Crystal	Symmetry	Case	Theory	Remark	Highest optical phonon frequency at Γ [cm-1]	expt.
intermetallic MnRh2Al3	#123	+1% biaxial strain parallel to (110)	PBEsol	without LO-TO splitting	400	-
Li2TlPO4	#121	-1.5% [100] uniaxial strain, lateral dimensions fixed	PET-MAD-S 1.6 (machine-learned potential)	without LO-TO splitting	973	-
IrSiS	#14	-	PBEsol	without LO-TO splitting	521	-
Ba5SSe4	#71	+2.4% [010] uniaxial strain, lateral dimensions fixed	PBEsol	without LO-TO splitting	192	-
Sr2SiF8	#12	-	r2SCAN+D3(BJ)	without LO-TO splitting	815	-
Ti2CuPd5	I4/mmm	-1.2% biaxial strain in the (001) plane	PBEsol	without LO-TO splitting	256	-
magnesium cadmium telluride (MgCdTe2)	#123	-	vdW-DF3-opt2	without LO-TO splitting	144	-
RbCu3SSe	P3m1	-	WC	without LO-TO splitting	420	-
intermetallic Ag2Au3Zn	#123	with the lattice vectors of Ag2Pd3Zn	PET-OMat-S (machine-learned potential)	without LO-TO splitting	195	-
wurtzite gallium phosphide	#186	under an applied pressure of 2 GPa	r2SCAN	without LO-TO splitting	385	GaP (zincblende, F-43m) at ambient pressure: highest zone-centre phonon 365 cm⁻¹ (quoted experimental phonon frequency)
ZrFe5O3	P31m	-	r2SCAN	without LO-TO splitting	549	-
Sr3Ga2SnSi	Imm2	-	r2SCAN	without LO-TO splitting	267	-
intermetallic Ta3TiW4	#65	-	PET-MAD-S 1.6 (machine-learned potential)	without LO-TO splitting	245	-
intermetallic BaLa2Hg3	#123	with the lattice vectors of CaLa2Hg3	r2SCAN	without LO-TO splitting	104	-
NbV2Al3	C2/m	-	PBEsol	without LO-TO splitting	375	-
Ta4AlGe	I422	-	PBEsol	without LO-TO splitting	425	-